Calculated properties

TlAgS (Pnma) / r²SCAN / formation energy -0.29 eV/atom [experiment: formation enthalpy -72.91 kJ/mol (298 K, EMF)]
SrNb2O6 (strontium metaniobate) (Pbam) / r²SCAN / formation energy -3.11 eV/atom
O8TiV3 (Cc) / r2SCAN+U / formation energy -2.65 eV/atom
NaScP2S6 (Fdd2) / r²SCAN / formation energy -1.02 eV/atom
FeBr3 (iron(III) bromide) (R-3) / r2SCAN+U+rVV10 / formation energy -0.66 eV/atom [experiment: formation enthalpy -64.1 kcal/mol (298 K)]
AgCu2F8Sn (C2/m) / r²SCAN / formation energy -1.95 eV/atom
H6Li2NiSr (C2/m) / r²SCAN / formation energy -0.37 eV/atom
Cu3S2Se2Ta (Cmm2) / r²SCAN / formation energy -0.66 eV/atom
Cu2F8Mn (I-42m) / r2SCAN+U / formation energy -2.04 eV/atom
Ba4GaO8Ta (Cmmm) / r²SCAN / formation energy -2.98 eV/atom
Ga2Se5 (I4/m) / r2SCAN+rVV10 / formation energy -0.46 eV/atom
Bi2ClLuO4 (P4/mmm) / r²SCAN / formation energy -2.21 eV/atom